DFT results

With r2SCAN, we obtain for ScInO₃ (space group R3c) a polycrystalline shear modulus in the Voigt-Reuss-Hill approximation of 76.12 GPa, an E_VRH of 200.4 GPa, a largest normal-mode wavenumber at the simulation cell's Brillouin-zone center of 637.4 cm^-1, an alloy formation enthalpy from the R3̄c parent compounds In₂O₃ and Sc₂O₃ of 18.69 meV atom⁻¹, a ν (Hill average) of 0.317 and a polycrystalline longitudinal elastic wave velocity vl of 7.090 km/s.
With PBE, we obtain for LaCuSb₂ (100) (space group P4/nmm) (t_film = 8.8 Å) (remark: doubtful) an average DOS within approximately ±0.2 eV of the Fermi level of 0.352 states/eV per atom.
Calculations on a neutral La vacancy (8-fold site) in La₅Sb₃ (space group P6₃/mcm) (32-atom cell, Sb-rich growth conditions) with r2SCAN yield a formation energy E_f of -0.59 eV.
Experimentally, Ca2MgWO6 (P21/c) has a volume of 11.60 Å³/atom (293 K, diffraction). With MACE-MPA-0 (machine-learned potential), we obtain for double perovskite Ca₂MgWO₆ an average volume per atom of 12.1 Å3/atom.
With PBEsol, we obtain for MgCd₂Te₃ (010) (space group Imm2) (t_film = 20.6 Å) a calculated Eg of 1.46 eV.
With PBEsol, we obtain for LiSbO₃ (112̄0) (space group R3̄) (t_film = 7.8 Å) a γ_surf of 1.30 J m⁻².
With r2SCAN, we obtain for ilmenite-type MgGeO₃ (0001) (t_film = 18.6 Å) a γ_surf of 1.14 J m⁻².
Measurements on Al2O3 (R-3c) find a formation enthalpy of -1670 kJ/mol (corundum, 293 K). With PBEsol, we obtain for α-Al₂O₃ (remark: doubtful: it includes the strain energy of another functional's geometry) a formation enthalpy of -3.15 eV/atom.
With HSE06@PBE, we obtain for Li₄CdP₂ (112̄0) (space group R3̄m) (t_film = 6.6 Å) a calculated Eg (direct) of 1.741 eV.
With PBEsol, we obtain for the (11-20) surface of Hg2AsI (space group R3m) (6.8 Å film) a calculated Eg (direct) of 1.611 eV.
Experiment gives SiO2 (amorphous) an electron affinity of 0.9 eV (298 K). With PBE+D3(BJ), we obtain for rutile-type SiO₂ (001) (t_film = 8.1 Å) a conduction band minimum below the vacuum level of 4.32 eV.
Calculations on Ni₂SSe (space group P6̄m2) with PET-OMat-S (machine-learned potential) yield an elastic constant C44 of 7.85 GPa and a ν (Hill average) of 0.434.
With LAK, we obtain for diamond cubic Si (001) (space group Fd3̄m) (4.1-Å-thick slab passivated with hydrogen) (remark: doubtful: it includes the strain energy of another functional's geometry) a γ (relative to bulk and molecular H₂) of 0.358 J m⁻².
In experiments on PbSeO3 (P21/m), the band gap is 3.17 eV. Calculations on molybdomenite (PbSeO₃) with HSE06@PBE yield a calculated Eg of 3.94 eV.
With LDA, we obtain for TaNbBi₂ (010) (space group Imm2) (t_film = 5.8 Å) an E_vac − EF of 4.28 eV.
Calculations on MgZnCl₄ (space group P2/m) with PBEsol+D3(BJ) yield a direction-averaged hole mass mh (harmonic mean) of 1.396 m₀.
With r2SCAN, we obtain for HfZr₂TiS₆O₂ (space group C2) a direction-averaged hole mass mh (harmonic mean) of 0.753 m₀.
With LDA, we obtain for Pd₂HgCoO₄ (space group C2/m) an average DOS within approximately ±0.2 eV of the Fermi level of 0.463 states/eV per atom.
Calculations on neutral antisite Te on the Sb sublattice (site 1 of 3) in a sheet of BiSb₃Te₆ (20-atom supercell, referenced to the pure elements) with LDA yield a formation energy E_f of 0.92 eV.
With PBEsol, we obtain for Ca₂In₂SbAs (space group Pm) a mass density of 4.902 g/cm³, an average nearest-neighbor distance ⟨dNN⟩ of 2.875 Å, a mean nearest-neighbour (NN) distance of antimony for a coordination number of 7 of 3.096 Å and a mean nearest-neighbour (NN) distance of arsenic for a coordination number of 7 of 3.021 Å.
Calculations on SnSiGe₂ (space group Cm) with r2SCAN yield an average DOS within approximately ±0.4 eV of the Fermi level of 0.056 states/eV per atom.
Calculations on CsPbBrCl₂ (space group Pmn2₁) with PET-OMAD-S+D3(BJ) (machine-learned potential) yield a K0 of 20 GPa.
Calculations on Se-site As (site 4 of 4) in Mo₄S₃Se₄Te (space group Pm) (1 out of 8) with PBE+D3(BJ) yield a calculated maximum gap around the Fermi energy of 0.212 eV and a calculated occupied-unoccupied gap of 0.000 eV.
Calculations on AlIn₃Ga₂As₆ (space group P1) with PBEsol+D3(BJ) (remark: doubtful: the gap is so narrow that the bands may be inverted) yield a me* of 0.02 m₀.
Calculations on a neutral Se vacancy (site 4 of 4) in MoSSe (space group P3m1) (36-atom cell, from the pure elements) with optB88-vdW (remark: doubtful: it includes the strain energy of another functional's geometry) yield a formation energy E_f of 2.22 eV.
With PBE, we obtain for a (001) film of LaSe (roughly 9 Å in thickness, outermost La sites occupied by Gd) an E_vac − EF of 2.71 eV.
With PBE+D4, we obtain for HgZnSeTe (112̄0) (space group R3m) (t_film = 4.4 Å) a calculated Eg (direct) of 1.832 eV.
Experiment gives MgO (Fm-3m) a mean surface energy of 1 J/m² (298 K, in vacuum or inert gas). With PBEsol, we obtain for a (110) slab of periclase (MgO) (t_film = 14.9 Å) (remark: doubtful: it includes the strain energy of another functional's geometry) a γ_surf of 2.36 J m⁻².
With MACE-MPA-0 (machine-learned potential), we obtain for Cd₂Zn₄S₃Se₃ (space group Cm) a Debye temperature from elastic wave velocities of 249.7 K.
Measurements on CsCl (Pm-3m) find an ionisation energy of 7.71 eV (photoelectric threshold). With PBE+D4, we obtain for B2 CsCl (110) (t_film = 14.1 Å) an ionization energy of 5.39 eV.
Calculations on a sheet of Hf₄Se₄Te₃S (space group P3m1) (1 ML) with optB88-vdW (remark: doubtful: the gap is so narrow that the bands may be crossed or inverted) yield a calculated Eg (direct) of 0.126 eV.
With r2SCAN, we obtain for neutral interstitial Se in HfSn₂Se₆ (space group C2/m) (27-atom supercell, referenced to the pure elements) (remark: doubtful: it includes the strain energy of another functional's geometry) a formation energy E_f of 1.57 eV.